[SevenNet-l3i5 (machine-learned potential)] tetragonal Co2ZrSi2 (cobalt zirconium silicide) (#139), -2% biaxial strain in the (001) plane: volume per atom = 13.3 Å3/atom
[MACE-MPA-0 (machine-learned potential)] Ru (Fm-3m): isotropic aggregate V_P = 7.131 km/s, polycrystalline transverse sound velocity = 4.238 km/s, θ_D from the mean sound velocity = 579.2 K [experiment: Ru (A3, P63/mmc): Debye temperature = 580 K; Ru (P63/mmc): transverse speed of sound = 3.93 km/s (single crystal, 295 K); Ru (hcp, P63/mmc): longitudinal speed of sound = 6530 m/s, or 6.53 km/s (293 K)]
[PET-OMat-S (machine-learned potential)] Mg8SnSiGe2 (I4/mmm): elastic stiffness coefficient c44 = 33.74 GPa
[GGA-PBE] zinc-blende InP (F-43m): polycrystalline shear modulus in the Voigt-Reuss-Hill approximation = 31.76 GPa, polycrystalline Young's modulus (Hill) = 81.08 GPa, elastic stiffness coefficient c11 = 88.17 GPa, elastic stiffness coefficient c12 = 46.49 GPa, elastic stiffness coefficient c44 = 42.14 GPa [experiment: shear modulus = 36.5 GPa (zincblende, isotropic polycrystal average), Young's modulus = 89 GPa, C11 = 102.2 GPa (zinc blende, 300 K), C12 = 57.6 GPa (cubic ZnS structure), C44 = 46 GPa (cubic ZnS structure)]
[r²SCAN] tetragonal NaSr2SiCl (#99): ΔH_f = -0.86 eV/atom
[GGA-PBEsol] trigonal Cd2AsBr (#156), -0.5% biaxial strain in the (0001) plane: lowest optical phonon frequency at Γ (imaginary shown as negative) = 31.21 cm⁻¹
[r²SCAN] AsTaSe4, isolated sheet: calculated direct band gap = 0.735 eV
[PET-OMAD-S (machine-learned potential)] Ga3Al3N5Sb (Cm): ΔH_f = -0.56 eV/atom